First-principles data

formula, space group, functional, volume [Å³/atom], measured
CuBO2 delafossite, -, r2SCAN+rVV10, 7, -
orthorhombic cobalt manganese chromium oxide (CoMnCrO4), Imma, r2SCAN+U, 11, -
NaAg3S2, C2/m, r2SCAN+rVV10, 20, NaAg3S2 (Fd-3m): volume = 19.66 Å³/atom (diffraction)
trigonal EuB2O3F2, P321, DFT (r2SCAN), 10, -
LaTiGe, P4/nmm, DFT (r2SCAN), 24, -
orthorhombic holmium palladium germanide (HoPd2Ge), Pnma, DFT-PBE, 18, -
tetragonal Ni-Cu-Zn compound NiCu2Zn, P4/mmm, DFT (r2SCAN), 12, volume = 12.01 Å³/atom (diffraction)
tetragonal LiThNF2, I41/amd, r2SCAN+rVV10, 13, -
tetragonal rubidium silver niobium sulfide (Rb2AgNbS4), I-4, r2SCAN+rVV10, 29, Rb2AgNbS4 (Fddd): volume = 29.60 Å³/atom (diffraction)
GeNbO4, I41/a, r2SCAN+rVV10, 10, -
orthorhombic sodium copper cobalt sulfide (Na4CuCoS4), I222, DFT (r2SCAN), 20, -
PmAg4Zn2, I4/mmm, DFT (r2SCAN), 18, -